Simulation summary

## C10H11NO4 in P-1, triclinic
r2SCAN+rVV10 results
effective mass of electrons: 3.00 m_e

## silver thiophosphate in Pmn2_1, orthorhombic
HSE06 results
theoretical direct gap Eg^dir: 2.25 eV
theoretical energy gap including spin-orbit interaction: 2.25 eV
experiment: band gap = 2.43 eV (powder, diffuse reflectance), optical gap = 2.43 eV (at room temperature, by diffuse reflectance)

## ordered W0.25Mo0.75Te0.5Se0.5S in P3m1, trigonal
r2SCAN+rVV10 results
DOS at EF: 0.058 per eV per atom

## EuSc2Se4 in Pnma, 151Eu Mössbauer spectrum
r2SCAN results
europium isomer shift referenced to EuF3: -12.1 mm/s
electric quadrupole interaction parameter eQV_zz for europium: 1.36 mm/s
principal EFG component Vzz at the Eu site: 1.08 ×10²¹ V/m²
asymmetry parameter of the electric field gradient at Eu: 0.54